When Ta3Nb4 intermetallic (I4/mmm) is calculated with r²SCAN+SOC, the calculated band gap is 0.0 eV. We ran HISS on Y2Pt2In intermetallic (Immm) and found that its calculated band gap is 0.0 eV. When lead vanadium oxide (Pb2VO4) (I4/mmm) (at the lattice parameters of Ba2VO4) is calculated with r²SCAN+rVV10, the max. atomic spin moment m_s is 0.852 μ_B. When Au5Ag intermetallic (P4/mmm) is calculated with optPBE-vdW, the atomic volume is 18 Å³ per atom. We ran PET-OMat-S+D3(BJ) (machine-learned potential) on BaMg2SeS2 (Immm) (-3% [001] uniaxial strain) and found that its elastic strain energy is 6.154 meV/atom and its stress along the uniaxial loading direction (positive for tension) is -2.826 GPa. When Au2Ag intermetallic (I4/mmm) (at the lattice parameters of Au2In) is calculated with vdW-DF3-opt2, the N(E) within ~0.2 eV of E_F is 0.272 states/eV per atom and the average Fermi velocity is 12.04 10⁵ m/s. We ran PBEsol on cesium magnesium silver telluride (CsMgAgTe2) (I-4m2) (remark: without LO-TO splitting) and found that its highest phonon wavenumber at q = 0 (without LO–TO splitting) is 253 cm-1. We ran PET-OMAD-S (machine-learned potential) on CaCuZn intermetallic (Imma) and found that its formation energy from the elements is -0.2 eV/atom. We ran r²SCAN+D3(BJ) on ordered HfS1.5Se0.5 (C2/m) and found that its lowest Γ-point phonon frequency excluding acoustic modes (imaginary reported as negative) is 43.38 cm-1. When MgScNO (P4/mmm) (pressurized to 12 GPa) is calculated with PBEsol on HSE06 bands+SOC (remark: doubtful: the result may have an error that comes from the set-up or the analysis), the 300 K electron mobility averaged over x, y and z is 832.4 cm2/V·s, the μ_n (⊥ c, T = 300 K) is 1212 cm2/V·s, the electron mobility along the c axis at room temperature is 73.49 cm2/V·s, the μ_p at room temperature (isotropic average) is 437.5 cm2/V·s, the basal-plane hole mobility at room temperature is 631.5 cm2/V·s and the mobility of holes in the c direction at room temperature is 49.60 cm2/V·s. We ran r2SCAN on Sr2Ag2AsPO8 (Amm2) and found that its static ε_r is 10. Experiment gives unstrained KAuO2 (Pmmm) a volume of 15.75 Å³/atom (diffraction). When potassium aurate (Cmcm) ((001) plane strained biaxially by +0.75%) is calculated with PBEsol, the atomic volume is 19 Å³ per atom. When chlorine (I4/m) is calculated with HSE06+D3 (remark: doubtful: two programs disagree under rVV10), the calculated minimum direct energy gap is 4.339 eV. As measured, SrY2O4 (Pnma) has a thermal conductivity of 7.6 W/(m K) (polycrystal, 300 K, 98.8% dense, laser flash). When strontium yttrium oxide (Cmcm) is calculated with PET-OMAD-S+D3(BJ) (machine-learned potential), the lowest Γ-point phonon frequency excluding acoustic modes (imaginary reported as negative) is 55.41 cm-1, the lattice thermal conductivity (κ_xx + κ_yy + κ_zz)/3 at room temperature is 8.343 W/m-K and the lattice thermal conductivity (κ_xx + κ_yy + κ_zz)/3 at room temperature with one isotope per element is 8.360 W/m-K. We ran r2SCAN on CuNiZn2 intermetallic (P4/mmm) and found that its N(E) within ~0.2 eV of E_F is 0.384 states/eV per atom and its average Fermi velocity is 6.975 10⁵ m/s. When magnesium niobium oxide (Mg2NbO3) (C2/m) is calculated with HSE06 (remark: doubtful: a missing or small moment may come from starting with too little spin, or none), the calculated band gap is 0.0 eV. When Nb2MoS5Se (Cm) is calculated with SCAN+rVV10, the calculated band gap is 0.0 eV. We ran r2SCAN on sodium lithium vanadium oxide (NaLi2V3O6) (Cm) (at the lattice parameters of NaLi2Nb3O6) and found that its lowest Γ-point phonon frequency excluding acoustic modes (imaginary reported as negative) is 131.4 cm-1. When Ta3W2Ru (Cmm2) is calculated with r²SCAN+rVV10, the N(E) within ~0.2 eV of E_F is 0.753 states/eV per atom. When Pb2Si5C (Cmm2) (on the lattice of Sn2Si5C) is calculated with TASK, the N(E) within ~0.2 eV of E_F is 0.122 states/eV per atom. When magnesium cyanamide (R-3m) (under biaxial strain of +2% in the (11-20) plane, other dimensions fixed) is calculated with PBEsol, the elastic strain energy is 7.880 meV/atom and the average in-plane stress (σ_xx + σ_yy)/2 (tensile > 0) is 5.898 GPa. When Ba2La2O2S3 (C2/m) is calculated with PBEsol, the formation energy from the elements is -2.6 eV/atom. When B2NP (P-4m2) is calculated with GFN1-xTB (tight binding), the second-order elastic constant C13 is 135.2 GPa, the second-order elastic constant C33 is 456.6 GPa, the second-order elastic constant C44 is 220.4 GPa, the VRH Poisson's ratio is 0.181, the Vickers hardness predicted by an empirical model is 28.81 GPa and the speed of sound (longitudinal, polycrystalline) is 12.53 km/s. We ran LDA on silver copper aluminum sulfide (AgCuAl2S4) (I-42m) and found that its electron effective mass is 0.21 m0. When cesium lead oxide (Cs2Pb2O3) (R-3m) is calculated with r²SCAN+rVV10, the hole effective mass m_h* harmonically averaged over directions is 0.313 m0. We ran r2SCAN on Ti6SeO5 (P-62m) (+1% biaxial strain in the (10-10) plane) and found that its atomic volume is 11 Å³ per atom. When cesium copper aluminum fluoride (CsCuAlF6) (C2) is calculated with PBEsol, the θ_D^el is 259.5 K. When lanthanum lithium sulfide (La5LiS8) (I-4) is calculated with DD-r²SCANH, the calculated band gap is 3.1 eV. When ordered PbSi0.5Ge1.5 (Cm) is calculated with PBEsol (remark: without LO-TO splitting), the highest phonon wavenumber at q = 0 (without LO–TO splitting) is 359 cm-1. We ran HSE06 on BaPdZnIn intermetallic (R3m) (remark: without LO-TO splitting) and found that its highest phonon wavenumber at q = 0 (without LO–TO splitting) is 172 cm-1. Measurements on unstrained PbO2 (P42/mnm) find a volume of 13.88 Å³/atom (diffraction). When β-PbO2 (P42/mnm) (-1.5% uniaxial strain along [100]) is calculated with r2SCAN, the atomic volume is 14 Å³ per atom. When BaSrScTaO6 (Cm) is calculated with HLE16 (remark: doubtful), the hole effective mass m_h* harmonically averaged over directions is 2.285 m0.